{"compound": "Cs6YSc2As3Se3", "space_group": "P-62m", "method": "GGA-PBEsol", "volume [Å³/atom]": 40}
{"compound": "titanium(IV) oxide (TiO2)", "space_group": "P6_222", "experiment": "TiO2 (P42/mnm): volume = 10.41 Å³/atom (diffraction)", "method": "r²SCAN", "volume [Å³/atom]": 20}
{"compound": "PTaO4", "space_group": "Cmmm", "method": "MACE-MPA-0+D3(BJ) (machine-learned potential)", "volume [Å³/atom]": 10}
{"compound": "monoclinic zirconium(IV) oxide", "space_group": "P2_1/c", "experiment": "volume = 11.72 Å³/atom (diffraction)", "method": "r²SCAN", "volume [Å³/atom]": 12}
{"compound": "Cd4Zn2SeSTe4", "space_group": "C2", "method": "Stillinger-Weber (force field)", "volume [Å³/atom]": 29}
{"compound": "SnZnTe2", "space_group": "R3m", "method": "rev-vdW-DF2", "volume [Å³/atom]": 33}
{"compound": "Cs2InAlBr2Cl4", "space_group": "I4/mmm", "method": "SevenNet-0+D3(BJ) (machine-learned potential)", "volume [Å³/atom]": 32}
{"compound": "RuMo", "space_group": "R-3m", "method": "GGA-PBE", "volume [Å³/atom]": 15}
{"compound": "aluminium arsenide (AlAs)", "space_group": "Cmc2_1", "experiment": "AlAs (F-43m): volume = 22.67 Å³/atom (diffraction)", "method": "GFN1-xTB (tight binding)", "volume [Å³/atom]": 22}
{"compound": "Cd2Zn2Te3Se", "space_group": "R3m", "method": "GGA-PBEsol", "volume [Å³/atom]": 30}
{"compound": "ScNbRu2Si2", "space_group": "Pmn2_1", "method": "r²SCAN", "volume [Å³/atom]": 15}
{"compound": "Th2CoAu3", "space_group": "P-6m2", "method": "GGA-PBEsol", "volume [Å³/atom]": 21}
{"compound": "Sc2AlB5N8", "space_group": "Cm", "method": "PET-OMat-S (machine-learned potential)", "volume [Å³/atom]": 9}
{"compound": "BaAsBr", "space_group": "Cc", "method": "PET-OMat-S (machine-learned potential)", "volume [Å³/atom]": 35}
{"compound": "BiSbSeTe2", "space_group": "C2/m", "method": "PBE+D3(BJ)", "volume [Å³/atom]": 31}
{"compound": "low cristobalite (silicon(IV) oxide)", "experiment": "volume = 14.11 Å³/atom (10 K, diffraction)", "method": "GGA-PBE", "volume [Å³/atom]": 15}
{"compound": "K2Te", "space_group": "Fm-3m", "experiment": "volume = 46.50 Å³/atom (diffraction)", "method": "LDA", "volume [Å³/atom]": 41}
{"compound": "KCrSb2S7", "space_group": "C2", "method": "GGA-PBEsol", "volume [Å³/atom]": 28}
{"compound": "InGaAl2As2Sb2", "space_group": "Pm", "method": "PET-OMat-S+D3(BJ) (machine-learned potential)", "volume [Å³/atom]": 27}
{"compound": "CdSnSb2", "space_group": "R3m", "method": "GGA-PBE", "volume [Å³/atom]": 36}
{"compound": "cadmium thioindate (CdIn2S4)", "space_group": "Ama2", "experiment": "CdIn2S4 (Fd-3m): volume = 22.48 Å³/atom (diffraction)", "method": "GGA-PBEsol", "volume [Å³/atom]": 25}
{"compound": "SnSi2O6", "space_group": "C2", "method": "rigid-ion Morse (force field)", "volume [Å³/atom]": 15}
{"compound": "PdPtSe2S2", "space_group": "P-1", "method": "LDA", "remark": "doubtful: it relaxed to a cell whose proportions differ from the given one's by over 8%", "volume [Å³/atom]": 19}
{"compound": "YVAs4", "space_group": "Pmn21", "method": "PET-OMat-S (machine-learned potential)", "volume [Å³/atom]": 19}